Calculated properties

| formula | space group | case | method | remark | result | observed |
|---|---|---|---|---|---|---|
| PtCoOSe | R3m, no. 160 | under uniaxial strain of +1.5% in the [1-100] direction | PW91 | - | average vF 2.860 10⁵ m/s; energy relative to the unstrained structure 1.090 meV/atom; uniaxial stress σ (positive in tension) 1.578 GPa | - |
| NaCuS | P4/nmm, no. 129 | +1% biaxial strain parallel to (001) | LDA | - | cell volume per atom 15.8 A^3/atom | - |
| La₂YAl₃O₉ | Cmmm, no. 65 | - | PBE | - | cell volume per atom 10.8 A^3/atom | - |
| ScGaO₃ | R32, no. 155 | R32 ordering, 12% unlike pairs | PBEsol | - | mass density 5.070 g/cm³; nearest-neighbor distance averaged over all atoms 1.979 Å; unit-cell edge length a 5.170 Å; c-axis length 27.62 Å | - |
| bcc Rb | - | - | r2SCAN+D3(BJ)+SOC | - | calculated bandgap energy 0.00 eV | band gap 0 eV (a metal, no gap) |
| MgMn₂Se₄ | Fd-3m, no. 227 | ferromagnetic order | PBE | doubtful: it includes the strain energy of another functional's geometry | formation energy per atom -0.49 eV per atom | - |
| RhCu₂Al₃ | Fmm2, no. 42 | at 10 GPa | r²SCAN | - | cell volume per atom 12.9 A^3/atom | - |
| Mn₃PtAs | P-4m2, no. 115 | - | r²SCAN | - | mass density 7.333 g/cm³; nearest-neighbor distance averaged over all atoms 2.504 Å; unit-cell edge length a 4.032 Å; c-axis length 6.055 Å; mean distance between the arsenic site and the 6 closest atoms 2.623 Å | - |
| PbCdSeTe | P3m1, no. 156 | - | PBEsol | - | me* 0.16 m0 | - |
| FePtPdNi | Pmmm, no. 47 | -1.2% biaxial strain parallel to (100) | PET-OMat-S (machine-learned potential) | - | energy relative to the unstrained structure 2.659 meV/atom; avg. in-plane stress (+ = tension) -2.592 GPa | - |
| SnO₂ | P6₃mc, no. 186 | +3% biaxial strain parallel to (0001) | r²SCAN | - | calculated min. direct gap 1.455 eV | unstrained SnO2 (rutile, P42/mnm): band gap 3.7 eV (0 K) |
| Pb₂SO₅ | C2/m, no. 12 | +1% biaxial strain parallel to (001) | PW91 | - | cell volume per atom 16.5 A^3/atom | unstrained Pb2SO5 (C2/m): volume 15.39 Å³/atom (diffraction) |